Crystal; Symmetry; Case; Functional; Remark; Result; measured
α-PtO2; P-3m1, no. 164; -; TPSS; -; "calculated widest band gap in the vicinity of the Fermi level 1.534 eV; calculated energy of the lowest unoccupied state relative to the highest occupied state 1.534 eV"; PtO2 (P-3m1): band gap 1.8 eV (nanostructure, quoted from Jin et al.)
ordered CdSe0.75S0.25; P-43m, no. 215; neutral vacancy on the Se sublattice (VSe), 32-atom cell, chemical potentials of the pure elements; MACE-MPA-0 (machine-learned potential); -; formation energy E_f 2.76 eV; -
ScTaNb2Re2; Imm2; -; DFT-PBE; -; "mean density of states in a window of roughly ±0.4 eV centred on E_F 0.545 states/eV per atom; ΔH_mix relative to ScNb3Re2 (Cm) and ScTa3Re2 (Cm) 12.34 meV/atom"; -
Au; -; (111) thin film, approx. thickness 7 Å, Cu instead of the outermost Au; RPBE; -; mean density of states in a window of roughly ±0.2 eV centred on E_F 0.365 states/eV per atom; -
ReWS3Se; P3m1, no. 156; -; PBE+D3(BJ); -; atomic volume 18.0 A^3/atom; -
B1 PbS; -; -; DFT-PBEsol; -; atomic volume 26.4 A^3/atom; volume 25.86 Å³/atom (120 K, diffraction)
(311)-oriented PdAl2 surface; Fm-3m, no. 225; slab thickness = 3.6 Å; DFT (LDA); doubtful; mean density of states in a window of roughly ±0.2 eV centred on E_F 0.685 states/eV per atom; -
Al2B4P5N; C222, no. 21; -; DFT (r2SCAN); -; atomic volume 13.0 A^3/atom; -
In4Al3GaSe4Te4; -; sheet; DFT-PBE; doubtful; conduction band minimum below the vacuum level 4.58 eV; -
(010)-oriented TiPtSi surface; Pnma, no. 62; slab thickness = 3.8 Å; hybrid DFT (HSE06); -; calculated VBM–CBM gap 0.22 eV; -
(0001)-oriented Te-I surface; -; slab thickness = 8.0 Å; LAK; -; work function 4.93 eV; Te (P3121): work function 4.95 eV
cubic La2O3; Ia-3, no. 206; substitutional Y on the La site (YLa) (site 2 of 2), site fraction 1/16; DFT (r2SCAN); -; substitution energy -0.26 eV; -
MoTiSe2Te2; P3m1, no. 156; substitutional P on the Se site (PSe) (next to 3 Ti), site fraction 1/8; r2SCAN+D3(BJ); -; "unit-cell edge length a 3.499 angstrom; c-axis length 13.29 angstrom; mean dopant–neighbour distance over the 3 closest atoms 2.391 angstrom; relative change in mean atomic volume -1.185 %"; -
2H-NbS2; P63/mmc, no. 194; isolated sheet, thickness 1 layer; DFT (r2SCAN); -; mean density of states in a window of roughly ±0.2 eV centred on E_F 0.928 states/eV per atom; -
ordered AlTe0.5Se0.125S0.375; -; isolated sheet; GLLB-SC; -; effective mass of electrons 0.54 m_e; -
LiCuAl10O16; P2/m; -; PBE+U; doubtful; direction-averaged hole mass m_h (harmonic mean) 2.820 m_e; -
(11-20)-oriented Nb2C surface; P-3m1, no. 164; slab thickness = 7.8 Å; PET-OMat-S (machine-learned potential); -; surface energy per unit area 2.87 J/m2; -
TiNbRu4Al2; R-3m; -; PET-OMat-S (machine-learned potential); without LO-TO splitting; highest optical phonon frequency at Γ 306 1/cm; -
ordered TaWS3.5Se0.5; P3m1, no. 156; neutral antisite Se on the S sublattice (SeS) (site 3 of 7), supercell size: 36 atoms; PBE+D3(BJ); -; "average outward movement of the atoms coordinating the defect site 0.040 angstrom; largest displacement of a host atom 0.049 angstrom"; -
ordered AlP0.5Sb0.5; C2, no. 5; -; DFT-PBE; -; "isotropic shear modulus μ (Hill approximation) 36.15 GPa; E_Hill 91.00 GPa"; -
ZrMoN2; P-6, no. 174; neutral vacancy on the Mo sublattice (VMo) (site 2 of 3), 36-atom cell, chemical potentials of the pure elements; PET-OMat-S (machine-learned potential); -; formation energy E_f 2.51 eV; -
rutile TiO2; P42/mnm, no. 136; neutral vacancy on the Ti sublattice (VTi), supercell size: 24 atoms; DFT-PBEsol; doubtful; largest on-site spin moment 0.767 μ_B; -
(010)-oriented ordered Hf0.5Ti0.5Si2 surface; Amm2, no. 38; slab thickness = 7.2 Å; DFT-PBE; -; mean density of states in a window of roughly ±0.2 eV centred on E_F 0.656 states/eV per atom; -
MgHg2; I4/mmm, no. 139; neutral H interstitial (H_i), supercell size: 27 atoms; DFT-PBE; -; largest displacement of a host atom 0.317 angstrom; -
ordered BiSbSe0.5Te2.5; Cm, no. 8; neutral vacancy on the Sb sublattice (VSb) (next to 3 Se and 3 Te), supercell size: 30 atoms; DFT (LDA); doubtful; "M_tot per cell 0.002 μ_B; largest on-site spin moment 0.000 μ_B"; -
(100)-oriented ordered Si1.5Ge0.5C surface; I-4m2, no. 119; slab thickness = 4.9 Å; DFT-PBE; doubtful: it includes the strain energy of another functional's geometry; surface energy per unit area 1.38 J/m2; -
BaPbSn2O6; Pmm2, no. 25; -; DFT-PBEsol; doubtful; direction-averaged hole mass m_h (harmonic mean) 1.263 m_e; -
W2CoB2; Immm, no. 71; -; MACE-MPA-0 (machine-learned potential); -; atomic volume 10.4 A^3/atom; volume 10.26 Å³/atom (diffraction)
YNiSi3; Cmmm; (100) surface, 5.8 Å film; DFT-PBEsol; -; "nearest-neighbor distance averaged over all atoms 2.399 angstrom; vertical distance between the film's topmost and bottommost nuclei 4.084 angstrom; minimum atomic pair distance r_min 2.211 angstrom"; -
MoSeS; Pm; sheet, 2 layers; PBE+D3(BJ); -; "nearest-neighbor distance averaged over all atoms 2.441 angstrom; separation of the outermost nuclei along the surface normal 9.603 angstrom; mean interlayer d-spacing 6.216 angstrom"; -
ordered Ge0.25Si0.75; Cm, no. 8; -; DFT-PBE; -; "calculated widest band gap in the vicinity of the Fermi level 0.378 eV; calculated energy of the lowest unoccupied state relative to the highest occupied state 0.378 eV"; -
Se; P3121, no. 152; -; hybrid DFT (HSE06); -; "calculated widest band gap in the vicinity of the Fermi level 1.142 eV; calculated energy of the lowest unoccupied state relative to the highest occupied state 1.142 eV"; band gap 1.74 eV (hexagonal, 300 K)